Compound  Symmetry  System  Theory  Remark  Result  measured
Pd2AlSn  Pmc2_1, no. 26  superlattice with a 1 + 1 repeat  MACE-MPA-0 (machine-learned potential)  -  bulk modulus K 96 GPa  -
ReMoB2  P2/c  2 + 2 superlattice  MACE-MPA-0 (machine-learned potential)  -  heat of formation -0.3 eV per atom  -
Y5B  R-3m, no. 166  -  DFT (PBEsol)  -  heat of formation 0.1 eV per atom  -
BSe  -  nanosheet  rVV10  -  IP 5.7 eV  -
MoPdNi2Ge2  P4mm, no. 99  -  DFT (r2SCAN)  -  length of lattice vector a 3.609 Å; lattice constant c 6.246 Å; volumetric mass density 9.492 g/cm³; mean NN distance 2.424 Å; mean Ni–neighbor distance (12 nearest neighbors) 2.588 Å  -
Sr2Fe2BiAsN  Cm, no. 8  superlattice with a 1 + 1 repeat  PET-OMat-S (machine-learned potential)  not the ground state  atomic volume 21 Å³ per atom  -
Mn2Ga2Se5  -  nanosheet, bilayer, parallel stacking, Se above subsurface Se  rVV10  -  density of states N(E) averaged over approximately EF ± 0.2 eV 0.284 states/eV per atom; largest local spin magnetic moment μ_spin 4.262 μB; bilayer binding energy 0.348 J/m²  -
Sn2Pb2SSeTe2  R3m, no. 160  superlattice with a 2 + 2 repeat  DFT (r2SCAN)  -  atomic volume 30 Å³ per atom  -
Sb3S2  R-3m, no. 166  -  SCAN  doubtful: it includes the strain energy of another functional's geometry  heat of formation -0.1 eV per atom  -
CrIrCo  P21/m  -  MVS  -  density of states N(E) averaged over approximately EF ± 0.4 eV 1.011 states/eV per atom  -
Cu3Ag3In2  R-3m, no. 166  superlattice with a 2 + 2 repeat  DFT (LDA)  doubtful: it includes the strain energy of another functional's geometry  heat of formation 0.1 eV per atom  -
CrMoP2  P-3m1  1 + 1 superlattice  hybrid DFT (HSE06)  -  atomic volume 13 Å³ per atom  -
Rh2PtAl4  R-3m, no. 166  -  DFT (r2SCAN)  -  theoretical energy band gap 0.0 eV  -
wurtzite GaSb  P63mc  -  DFT (r2SCAN)  -  theoretical energy band gap 0.4 eV  GaSb (P63mc): band gap = 0.84 eV (nanostructure, monochromated valence EELS onset)
Cu2AlFeS4  I-4, no. 82  -  DFT (r2SCAN)  -  largest local spin magnetic moment μ_spin 3.588 μB  -
CoIrNiPtCu6  P1, no. 1  superlattice with a 2 + 2 repeat  PET-OMat-S (machine-learned potential)  -  polycrystalline shear modulus in the Voigt-Reuss-Hill approximation 71.05 GPa; E_Hill 187.5 GPa; Poisson's ratio (Voigt–Reuss–Hill average) 0.319; longitudinal wave speed cL in a polycrystal 4.739 km s⁻¹; polycrystalline transverse sound velocity 2.442 km s⁻¹; θD from elastic constants 352.2 K  -
cubic TiS2  Fd-3m  -  TPSS  -  optical reflectivity at a wavelength of 589 nm 35.78 %; refractive index at 589 nm 2.350; 589 nm extinction coefficient 1.848; refractive index at 193 nm 1.039; 193 nm extinction coefficient 1.518  TiS2 (P-3m1): refractive index = 3.79 (at 589 nm, only one index listed)
PbSe2  Pnnm, no. 58  -  DFT (LDA)  -  lowest photon energy hν with α ≥ 10 μm⁻¹ 0.725 eV; optical reflectivity at a wavelength of 589 nm 35.73 %; refractive index at 589 nm 3.271; 589 nm extinction coefficient 1.455; refractive index at 193 nm 0.953; 193 nm extinction coefficient 1.798  -
Ti2HfTaC2N2  C2/m, no. 12  superlattice with a 2 + 2 repeat  PET-OMAD-S (machine-learned potential)  -  polycrystalline shear modulus in the Voigt-Reuss-Hill approximation 169.6 GPa; E_Hill 418.8 GPa; Poisson's ratio (Voigt–Reuss–Hill average) 0.235; longitudinal wave speed cL in a polycrystal 6.969 km s⁻¹; polycrystalline transverse sound velocity 4.103 km s⁻¹; θD from elastic constants 619.2 K  -
Sc2HfIn  P4/mmm, no. 123  -  hybrid DFT (HSE06)  -  theoretical energy band gap 0.0 eV  -
YGe2  I41/amd  -  DFT (PBEsol)  -  heat of formation -0.6 eV per atom  -
HfPd2Cu  P4/mmm, no. 123  -  hybrid DFT (HSE06)  -  theoretical energy band gap 0.0 eV  -
ordered Mg0.5Zn0.5Se  Cmmm, no. 65  superlattice with a 1 + 1 repeat  hybrid DFT (HSE06)  -  atomic volume 26 Å³ per atom  -
Ca3MgN  Pm-3m, no. 221  -  DFT (r2SCAN)  -  length of lattice vector a 5.000 Å; volumetric mass density 2.106 g/cm³; mean NN distance 2.707 Å; mean N–neighbor distance (6 nearest neighbors) 2.500 Å  -
HgCu2SbS4  I-42m  -  hybrid DFT (HSE06)  doubtful: it includes the strain energy of another functional's geometry  heat of formation -0.2 eV per atom  -
ZrTiMn2Co2  Imm2, no. 44  superlattice with a 1 + 1 repeat  PBEsol+DMFT  -  highest long-lived on-site d-electron moment in the paramagnetic (PM) phase 0.758 μB; largest instantaneous d-electron local moment 2.145 μB; quasiparticle mass enhancement 1.655  -
NaCuMnTeSe  P3m1, no. 156  superlattice with a 3 + 3 repeat  vdW-DF-C09  doubtful: it includes the strain energy of another functional's geometry  heat of formation -0.3 eV per atom  -
A15 Mo3Ge  -  -  DFT (PBEsol)  -  heat of formation -0.2 eV per atom  formation enthalpy = -21 kJ/mol
Rh2Ag  P-3m1, no. 164  -  DFT (r2SCAN)  -  atomic volume 15 Å³ per atom  -
CaAuZn  Pnma, no. 62  -  DFT (r2SCAN)  -  density of states N(E) averaged over approximately EF ± 0.4 eV 0.507 states/eV per atom  -
Pt2TeSeS2  P3m1  1 + 1 superlattice  r²SCAN+rVV10  -  density of states N(E) averaged over approximately EF ± 0.4 eV 0.228 states/eV per atom  -
zinc-blende HgSe  F-43m  -  SCAN  -  atomic volume 29 Å³ per atom  volume = 28.15 Å³/atom (diffraction)